Calculated properties

Crystal & Space group & Case & experimental value & Functional & Remark & Result \\
\hline
Cu3Au-type NbIr$_3$ & - & +3% strain applied along the [111] axis & unstrained NbIr3 (Pm-3m): volume = 14.72 Å³/atom (diffraction) & WC & - & V/N 15.0 Å³ per atom \\
Pt$_3$Au & P$\bar{6}$m2, hexagonal & - & - & HSE06 & doubtful: it includes the strain energy of another functional's geometry & enthalpy of formation 0.04 eV atom⁻¹ \\
CaPbSO$_6$ & P312, trigonal & - & - & PBEsol & - & enthalpy of formation -1.44 eV atom⁻¹ \\
Pt$_2$Cu$_5$Ni & I4/mmm, tetragonal & +2% equibiaxial strain in (100) & - & PBEsol & - & strain energy 9.735 meV per atom; direction-averaged in-plane stress σ$_{ip}$ (positive for tension) 6.323 GPa \\